DFT results

We ran DFT-PBEsol on In$_{2}$CuCa (space group Cmcm) and found that its atomic volume is 21.5 A^3/atom. Measurements on it find a volume of 22.09 Å³/atom (diffraction).

When Hg2CdSe3 (space group Imm2) is calculated with DFT-HSE06, the atomic volume is 29.3 A^3/atom.

When Ga$_{3}$Cu$_{3}$SiSe$_{8}$ (space group P$\bar{4}$) is calculated with DFT-r2SCAN, the atomic volume is 22.4 A^3/atom.

When Cd$_{2}$Si$_{2}$BiAs$_{3}$ (space group C2) is calculated with DFT-HSE06, the atomic volume is 26.1 A^3/atom.

We ran revTPSS on L12 InZr$_{3}$ and found that its atomic volume is 21.6 A^3/atom. When it is measured, the volume is 22.18 Å³/atom (diffraction).

When Pd$_{3}$Ca$_{2}$Sb$_{4}$ (space group I4/mmm) is calculated with DFT-r2SCAN, the atomic volume is 23.5 A^3/atom.

When PtPdTe$_{3}$ (space group R$\bar{3}$m) is calculated with rev-vdW-DF2, the atomic volume is 24.0 A^3/atom.

When Zn$_{7}$Ag$_{6}$ (space group I4/mmm) is calculated with DFT-PBEsol, the atomic volume is 15.0 A^3/atom.

We ran r2SCAN+U on CrTiNbO6 (space group P42nm) and found that its atomic volume is 10.7 A^3/atom.

We ran DFT-HSE06 on Cd$_{2}$MgO$_{3}$ (space group Cmcm) and found that its atomic volume is 13.9 A^3/atom.

When SnY$_{5}$Se$_{4}$ (space group I4/m) is calculated with r2SCAN+rVV10, the atomic volume is 25.0 A^3/atom.

When In$_{2}$S (diindium sulfide) (space group R$\bar{3}$m) is calculated with r2SCAN+rVV10, the atomic volume is 24.6 A^3/atom.